compound; space group; case; functional; remark; average volume per atom [A^3/atom]; experimental value
Fr4 Hg1 P2; R-3m; -; DFT (r2SCAN); -; 47.4; -
C4 Ta1 Ti1 V2; P2/m; -; BEEF-vdW; -; 9.9; -
Zr2SeS; Aem2; -; DFT (PBEsol); -; 18.5; -
Ga1 Ir2 Ti1; Fm-3m; -; AM05; -; 14.1; -
Cl2 Hg1 Pb2 Te2; C2/m; -; hybrid DFT (HSE06); doubtful: it relaxed to a cell whose proportions differ from the given one's by over 8%; 37.1; -
Al4 Cu2 Ir1; Cmmm; -; MACE-MPA-0 (machine-learned potential); -; 14.6; -
In1 Ru1 Sc1 Ti1; P4mm; -; hybrid DFT (HSE06); -; 17.8; -
GdSc2ZnN; P4/mmm; at 10 GPa; MACE-MPA-0 (machine-learned potential); -; 17.2; -
C3H12AlN; R3m; P = 1 GPa; r2SCAN+D3(BJ)-ATM; -; 8.6; -
Bi2 Co1 O6; P-31m; -; SevenNet-l3i5 (machine-learned potential); -; 13.4; -
Al4As3Sb; I212121; -; WC; -; 24.3; -
Zn3SnSe2Te2; P4/mmm; -; PET-OMAD-S (machine-learned potential); -; 22.8; -
Cr1 Sb2 Zr6; P-62m; -; DFT (r2SCAN); -; 21.5; -
H4MnO2Cl2; C2/m; -; DFT (PBEsol); not the ground state; 12.6; volume 13.22 Å³/atom (diffraction)
Fe1 Ge1 O3; Cmcm; -; CHGNet 0.3.0 (machine-learned potential); -; 9.9; Fe1 Ge1 O3 (C2/c): volume 11.41 Å³/atom (diffraction)
La1 O4 Sr1; C2/m; C2/m-type order, 64% pairs of dissimilar atoms; SevenNet-l3i5 (machine-learned potential); -; 16.8; -